Simulation summary

crystal & symmetry & system & method & remark & result & experiment \\
\hline
HfTiN (hafnium titanium nitride) & Pmn2₁, #31 & uniaxial [010] strain of +0.8% & r²SCAN & - & longest N bond length in the first coordination shell 2.220 angstrom; ⟨ε_⊥⟩ -0.338 % & - \\
NaLi₆BiO₆ (sodium lithium bismuth oxide) & R3̄m, #166 & - & MACE-MPA-0 (machine-learned potential) & - & formation energy per atom -1.77 eV per atom & - \\
ordered Mo₀.₅W₀.₅Se₂ & P6̄m2, #187 & - & SevenNet-l3i5 (machine-learned potential) & doubtful: it includes the strain energy of another functional's geometry & formation energy per atom -0.60 eV per atom & - \\
KLaTi₂O₆ (potassium lanthanum titanium oxide) & Pmm2, #25 & - & GGA-PBE & doubtful: it includes the strain energy of another functional's geometry & formation energy per atom -3.02 eV per atom & - \\
VSSe & - & ultrathin sheet, under an in-plane biaxial strain of +0.5% & PW91 & - & highest spin magnetic moment among all atomic sites 0.900 Bohr magnetons & - \\
LiScAuSn intermetallic & F4̄3m, #216 & - & LDA & - & N(E) within ~0.2 eV of E_F 0.567 states/eV per atom; mean Fermi velocity ⟨v_F⟩ 3.940 10⁵ m/s & - \\
Ge₃Hf₃N₈ & Pm, #6 & - & r²SCAN & doubtful & harmonic mean of the directional hole effective masses 2.375 m_e & - \\
Cd2SnMgO4 & Pmm2 & - & GGA-PBE & - & formation energy per atom -1.44 eV per atom & - \\
ordered Cd₀.₅Hg₀.₅Te & P4̄m2, #115 & - & GGA-PBEsol & - & calculated density 6.898 g/cc; avg. NN distance r_NN 2.807 angstrom; lattice parameter a 4.594 angstrom; unit-cell edge length c 6.482 angstrom; average distance from the Te site to its 4 nearest neighbors 2.811 angstrom & - \\
ordered MoSe₁.₅Te₀.₅ & P3m1, #156 & biaxial ε_∥ = -3%, (0001) plane & GW (G0W0 from PBE) & doubtful & calculated minimum direct band gap 1.558 eV & MoSe1.5Te0.5 (alloy, P63/mmc): optical gap 1.42 eV (1 layer, photoluminescence peak) \\
ordered Zr₀.₂₅Hf₀.₇₅Si & Pmm2, #25 & - & GGA-PBE & doubtful: it includes the strain energy of another functional's geometry & formation energy per atom -0.47 eV per atom & - \\
Ba3SrNb2O9 & P-3m1 & +2.25% shear strain between [1-100] and [11-20] & GGA-PBE & - & strain energy per atom 1.508 meV/atom; τ 1.322 GPa & - \\